DFT results

formula  symmetry  case  method  remark  result  measured
ordered W<sub>0.5</sub>Mo<sub>0.5</sub>O<sub>3</sub>  Pmc2<sub>1</sub>  two-dimensional structure, 1-layer slab  rev-vdW-DF2  doubtful  electron affinity 7.84 eV  -
hcp Cu  P6<sub>3</sub>/mmc  (0001) slab, slab thickness = 4.1 Å  MS2  doubtful: it includes the strain energy of another functional's geometry  surface energy γ 1.65 J m⁻²  Cu (Fm-3m): mean surface energy 1.65 J/m² (solid-vapour)
InGa<sub>3</sub>Te<sub>2</sub>Se<sub>2</sub>  P3m1  Sn<sub>In</sub> defect, dopant: Sn, 25%  r2SCAN+D3(BJ)  doubtful: the moment doesn't fit the electron count, so bands are partly filled on this k-mesh  net μ<sub>spin</sub> per cell 0.667 μB; maximum site-projected spin moment 0.089 μB  -
Te<sub>2</sub>GeO<sub>6</sub>  P2<sub>1</sub>/c  F<sub>O</sub> defect (site 1 of 3), dopant: F, 4.17%  PBEsol  -  net μ<sub>spin</sub> per cell 1 μB; maximum site-projected spin moment 0.123 μB  -
GaAl<sub>4</sub>P<sub>3</sub>As<sub>2</sub>  Imm2  (100) slab, slab thickness = 7.9 Å  HSE06@PBE  -  electron affinity 3.92 eV  -
VO<sub>2</sub>(R)  -  (001) slab, slab thickness = 5.4 Å  PBEsol  -  N(E) within ~0.2 eV of E<sub>F</sub> 0.661 states/eV per atom  -
Zn<sub>3</sub>As<sub>2</sub>P<sub>4</sub>  P-43m  -  PET-MAD-S 1.6 (machine-learned potential)  -  K<sub>0</sub> 71 GPa  -
rock-salt HfC  Fm-3m  (001) surface, 9.2 Å film  PBE  doubtful: it includes the strain energy of another functional's geometry  surface energy γ 1.75 J m⁻²  HfC (phase not stated): mean surface energy 2.13 J/m² (1723 K, multiphase equilibrium)
Ga<sub>2</sub>CS  R3m  (11-20) slab, slab thickness = 7.0 Å  PBE  -  ionisation energy 5.20 eV  -
Ag<sub>2</sub>Ni<sub>3</sub>Sn<sub>2</sub>  Cm  (010) slab, slab thickness = 4.0 Å  r2SCAN+rVV10  doubtful: it includes the strain energy of another functional's geometry  surface energy γ 1.32 J m⁻²  -
SnSi5C6  P31m  neutral Si vacancy (site 1 of 2), 36-atom cell  PBE  doubtful: the moment doesn't fit the electron count, so bands are partly filled on this k-mesh  net μ<sub>spin</sub> per cell 1.778 μB; maximum site-projected spin moment 0.346 μB  -
Ga<sub>4</sub>PAsSb<sub>2</sub>  P1  Ga<sub>Sb</sub><sup>0</sup> defect (site 1 of 2), 32-atom cell, chemical potentials of the pure elements  PBEsol  -  defect formation enthalpy ΔH<sub>f</sub> 0.93 eV  -
KO<sub>4</sub>Cl  Pnma  (001) slab, slab thickness = 11.2 Å  PBE+D3  -  ionisation energy 7.32 eV  -
β-H<sub>2</sub>CdO<sub>2</sub>  -  V<sub>O</sub><sup>0</sup> defect, 45-atom supercell, -1.6% in-plane biaxial strain, (0001)-oriented in the ordered crystal's frame  rSCAN  -  calculated largest energy gap near the Fermi level 2.700 eV; calculated occupied-unoccupied gap 2.700 eV  H2CdO2 (P-3m1): band gap 4.45 eV (nanostructure, 40 nm, optical absorption)
In<sub>4</sub>GaAlP<sub>6</sub>  Pm  -  PET-OMat-S (machine-learned potential)  -  longitudinal sound velocity v<sub>l</sub> (polycrystalline) 5.149 km s⁻¹; shear sound speed (polycrystalline) 2.893 km s⁻¹; Debye temperature from elastic constants 330.3 K  -
chalcopyrite AgGaS<sub>2</sub>  I-42d  (110) slab, slab thickness = 6.1 Å  HSE06@PBE  -  calculated direct band gap 3.038 eV  bulk AgGaS2 (I-42d): band gap 2.56 eV
K<sub>4</sub>ZnCd<sub>3</sub>O<sub>6</sub>  P1  -  PBEsol  -  directionally averaged hole effective mass (harmonic mean) 0.619 m0; enthalpy of mixing ΔH<sub>mix</sub> from the P21/c end members K<sub>2</sub>Cd<sub>2</sub>O<sub>3</sub> and K<sub>2</sub>Zn<sub>2</sub>O<sub>3</sub> 1.693 meV/atom  -
Au2Cu  P-3m1  (0001) surface, 13.2 Å film  PBEsol  -  WF 4.98 eV  -
FeCo<sub>2</sub>Ni  P4/mmm  (110) slab, slab thickness = 5.2 Å  PBEsol  -  mean NN distance 2.411 angstrom; height difference between the highest and lowest nuclei in the film 3.616 angstrom; separation of the closest pair of atoms 2.395 angstrom  -
In<sub>4</sub>AlPAs<sub>4</sub>  Cm  -  PET-OMat-S (machine-learned potential)  -  mean atomic volume 27.7 Å^3/atom  -
Pt<sub>4</sub>InSb  C2/m  -  RPBE  doubtful: it includes the strain energy of another functional's geometry  enthalpy of formation -0.24 eV per atom  -
ordered GeS<sub>0.5</sub>Se<sub>0.5</sub>  P2<sub>1</sub>/m  two-dimensional structure, 3 monolayers  LDA  -  electron affinity 3.85 eV  -
Hf<sub>3</sub>SnSe<sub>8</sub>  P-3m1  V<sub>Se</sub><sup>0</sup> defect (next to 3 Hf), 36-atom cell, chemical potentials of the pure elements  optB88-vdW  doubtful: it includes the strain energy of another functional's geometry  defect formation enthalpy ΔH<sub>f</sub> 2.14 eV  -
ordered AlAs<sub>0.5</sub>Sb<sub>0.5</sub>  P-4m2  Se<sub>Sb</sub> defect, 1 of 8 replaced  LDA  doubtful: it includes the strain energy of another functional's geometry  ΔE<sub>sub</sub> -0.24 eV  -
ScAl3N4  P3m1  -  PBEsol  -  a-axis length 3.199 angstrom; lattice parameter c 10.24 angstrom; ρ 3.329 g/cm3; mean NN distance 1.916 angstrom; average distance d<sub>avg</sub> from Sc to the 4 nearest atoms 2.033 angstrom  -
Mg<sub>2</sub>CdZnTe<sub>4</sub>  P3m1  V<sub>Zn</sub><sup>0</sup> defect, cell size N<sub>atoms</sub> = 32  PBEsol  doubtful  net μ<sub>spin</sub> per cell 0.181 μB; maximum site-projected spin moment 0.024 μB  -
ZrNBr  Pmmn  two-dimensional structure, 2 monolayers  LDA  -  calculated energy gap 1.76 eV  -
Co<sub>2</sub>Cu  P-3m1  Zn<sub>Co</sub> defect, 1 of 18 replaced  r2SCAN  -  N(E) within ~0.4 eV of E<sub>F</sub> 0.666 states/eV per atom; degree of spin polarisation around E<sub>F</sub> -60.12 %; net μ<sub>spin</sub> per cell 29.6 μB; maximum site-projected spin moment 1.812 μB  -
BiSbSeTe<sub>2</sub>  P2<sub>1</sub>/m  -  r2SCAN+D3(BJ)  -  directionally averaged hole effective mass (harmonic mean) 0.140 m0  -
TiSnSSe<sub>3</sub>  Pm  two-dimensional structure, 1-layer slab  PBE+D3(BJ)  -  enthalpy of formation -0.64 eV per atom  -
CdZn2S3  P3m1  neutral Cd vacancy, 24-atom cell  PBEsol  doubtful: the moment doesn't fit the electron count, so bands are partly filled on this k-mesh  net μ<sub>spin</sub> per cell 0.778 μB; maximum site-projected spin moment 0.092 μB  -
kotulskite (PdTe)  -  -  PBE  -  N(E) within ~0.2 eV of E<sub>F</sub> 0.496 states/eV per atom  -